Ag by HSE => average volume per atom 17.7 Å³ per atom; vs experiment: volume 17.06 Å³/atom (diffraction)
GeCl₃F₃Si (#12) by r2SCAN+rVV10+SOC => average volume per atom 22.5 Å³ per atom
tetragonal BaWO₄ by GGA-PBEsol => average volume per atom 16.6 Å³ per atom
AgCuIn₂Te₄ (#82) by PET-OMat-S+D3(BJ) (machine-learned potential) => average volume per atom 31.6 Å³ per atom
Ag₄SbBi (#216) by WC => average volume per atom 20.5 Å³ per atom
C₇H₅NO₅ (#2), -1.5% (001) biaxial strain by rVV10 => average volume per atom 9.6 Å³ per atom; vs experiment: unstrained C7H5NO5 (P-1): volume 9.91 Å³/atom (120 K, diffraction)
C₅H₆O₂ (#14), under 1.5 GPa pressure by rVV10 (remark: doubtful: the cell isn't fully relaxed) => average volume per atom 7.9 Å³ per atom; vs experiment: C5H6O2 (P21/c) at ambient pressure: volume 9.14 Å³/atom (163 K, diffraction)
PbCdSe2 (Pmmn) by LDA => average volume per atom 27.1 Å³ per atom